| compound | symmetry | method | remark | total magnetic moment per atom [μ_B/atom] | observed |
|---|---|---|---|---|---|
| CaYSi2 | Amm2 | DFT (r2SCAN) | - | 0.00 | - |
| O3-type NaFeO2 | - | r2SCAN+U | - | 0.00 | saturation moment per atom 1.25 μB (in a saturating field, pulsed-field magnetization to 25 T) |
| CrZr31N32 | Pm-3m | DFT (r2SCAN) | the magnetic order is undecided | 0.00 | - |
| FeCo4Ni7 | P-1 | DFT (r2SCAN) | - | 1.28 | - |
| Zr15WSi16 | Cm | DFT (r2SCAN) | - | 0.00 | - |
| Dy5SnSe4 | I4/m | r2SCAN+rVV10 | 4f moments left out | 0.00 | - |
| MnSi35C36 | P3m1 | DFT (r2SCAN) | the magnetic order is undecided | 0.04 | - |
| Sr3SiO5 | P4/ncc | hybrid DFT (HSE06) | - | 0.00 | - |
| wolframite-type ScTaO4 | P2/c | hybrid DFT (HSE06) | - | 0.00 | - |
| BiAu8O4(AsO4)7 | C2 | DFT (r2SCAN) | - | 0.00 | - |
| Mo4Cr5 | I4/mmm | DFT (r2SCAN) | - | 0.00 | - |
| K7TlCa8Bi8Cl48 | P-3 | HSEsol | - | 0.00 | - |
| Sr23Ca8CuO32 | Pmmm | r2SCAN0 | the magnetic order is undecided | 0.02 | - |
| ordered Hf0.875Ti0.125O2 | P-1 | hybrid DFT (HSE06) | - | 0.00 | - |
| HoRhO3 | Pnma | DFT (r2SCAN) | 4f moments left out | 0.00 | - |
| ScGeO | P4/nmm | r2SCAN+rVV10 | - | 0.00 | - |
| Ca8Bi5Te | I-4 | r2SCAN+rVV10 | - | 0.00 | - |
| Li6Cu8ZnMo12O48 | P1 | DFT (r2SCAN) | the magnetic order is undecided | 0.00 | - |
| Zr2CdTl | Cmmm | DFT (r2SCAN) | - | 0.00 | - |
| Ag2ZrBr6 | R-3 | r2SCAN+rVV10 | - | 0.00 | - |
| LiGdS2 | R-3m | DFT (r2SCAN) | the magnetic order is undecided | 1.75 | - |
| Ca3YNi8 | R3m | DFT (r2SCAN) | the magnetic order is undecided | 0.12 | - |
| V36Rh17IrC18 | P-6m2 | DFT (r2SCAN) | - | 0.00 | - |
| Ba3Ag4Au4 | Immm | DFT (r2SCAN) | - | 0.00 | - |